DFT results

We ran DFT-HSE06 on Fr4NaLi3Te4 (I-42m, #121) and found that its calculated band gap is 2.56 eV.

When the neutral sulfur vacancy (site 3 of 5) in Hf2Zr2NbS10 (P-3m1, #164) (45-atom host supercell) is calculated with r2SCAN+D3(BJ), the average nearest-neighbor outward relaxation at the defect site is 0.307 Å and the displacement d_max of the most displaced host atom is 0.324 Å.

When the (010) surface of In3Ga2P3Sb2 (Cm) (8.4 Å film) is calculated with HISS, the calculated band gap is 1.85 eV.

When the (100) surface of MnGaAl2 (I4/mmm, #139) (5.6-Å-thick slab) is calculated with DFT-r2SCAN, the surface energy is 1.34 J m⁻².

We ran DD-r2SCANH on Cu substituting for Ni in ilmenite NiTiO3 (R-3) (25% Cu) (remark: not the ground state; doubtful: the run may have ended in a false, metastable or unconverged electronic or spin state) and found that its calculated largest Eg near the Fermi energy is 2.011 eV and its calculated ε(lowest unoccupied) − ε(highest occupied) is 0.000 eV.

When the (11-20) surface of MgSc2MnO6 (R-3, #148) (7.9-Å-thick slab) is calculated with HSEsol, the E_vac − E_VBM is 6.96 eV.

When B substituting for C in Ti2GaC (R3m) (1 in 7) is calculated with DFT-PBEsol, the ΔE_sub is 1.46 eV.

When the neutral iridium vacancy in Ba2IrO6 (P63mc, #186) (54-atom host supercell) is calculated with DFT-HSE06, the N(E) within ~0.4 eV of EF is 0.246 states/eV per atom.

We ran SevenNet-l3i5 (machine-learned potential) on magnesium aluminate spinel and found that its bulk elastic modulus is 182 GPa. Experimentally, it has a bulk modulus of 197.4 GPa (293 K, resonant sphere technique).

We ran r2SCAN+rVV10 on Sr4Mg3Ag (P4/mmm, #123) and found that its formation energy from the elements is -0.08 eV/atom.

When a neutral Hf-on-Nb antisite in HfZr2NbN4 (I-4m2) (32-atom cell) is calculated with DFT-PBEsol, the N(E) within ~0.4 eV of EF is 0.363 states/eV per atom.

When a neutral nickel-on-iridium antisite defect (8-fold site) in Ir2PtNiAl4 (P4mm, #99) (32-atom host supercell) is calculated with DFT-r2SCAN, the N(E) within ~0.4 eV of EF is 0.298 states/eV per atom.

When Na substituting for Cu in 2H-CuAlO2 (P63/mmc) (25% Na) is calculated with DFT-HSE06, the calculated largest Eg near the Fermi energy is 3.604 eV and the calculated ε(lowest unoccupied) − ε(highest occupied) is 3.604 eV.

We ran PET-MAD-S 1.6+D3(BJ) (machine-learned potential) on a sheet of TeAsCl (P3m1) (1 layer) and found that its cleavage energy Ecl is 0.40 J m⁻².

We ran r2SCAN+rVV10 on substitutional indium on the vanadium site in CaV2O5 (Pmmn, #59) (1 in every 8 substituted) (remark: not the ground state; doubtful: it includes the strain energy of another functional's geometry) and found that its ΔE_sub is 3.48 eV.

We ran rVV10 on InBi3SSeTe4 (Cm, #8) and found that its formation energy from the elements is -0.27 eV/atom.